Computed values

Calculations on Cd5PbS5Se (space group P3m1) (at a pressure of 0.5 GPa) with r²SCAN+rVV10 yield a calculated band gap of 1.2 eV.

Measurements on GeS0.25Se0.75 (alloy, Pnma) find a band gap of 1.27 eV (nanostructure, diffuse reflectance). With rSCAN, we obtain for ordered GeS0.25Se0.75 (space group Pm) ((001) in-plane biaxial strain of +1.2%) a calculated band gap of 1.2 eV.

Calculations on ordered GaP0.875Sb0.125 (space group Cm) (+3% uniaxial strain parallel to [010]) with GLLB-SC yield a calculated band gap of 0.8 eV.

When unstrained In0.5Ga0.5P (phase not stated) is measured, the band gap is 1.86 eV (lattice-matched to GaAs; varies with ordering). With GW (G₀W₀@PBE), we obtain for ordered In0.5Ga0.5P (space group P3m1) ((0001) in-plane biaxial strain of +1.6%) a calculated band gap of 1.1 eV.